ordered Cd0.75Hg0.25Te in Fmm2, -0.75% uniaxial strain along [110]
functional: evGW0@r²SCAN
theoretical direct band gap: 1.079 eV
measured: Cd0.75Hg0.25Te (alloy, F-43m): optical gap = 1.03 eV (film, electrodeposited, annealed at 300 C, optical absorption)

Ba2ScTaO6 in P4/mmm
functional: mBJ
theoretical direct band gap: 2.453 eV
measured: Ba2ScTaO6 (Fm-3m): band gap = 4.66 eV (powder, diffuse reflectance)

NaLaZr2O6 in R3, -2.25% uniaxial strain along [1-100], other dimensions held
functional: revTPSS
theoretical direct band gap: 4.203 eV

C16Cl8N2 in P-1
functional: HSE06+D3(BJ)
theoretical direct band gap: 1.869 eV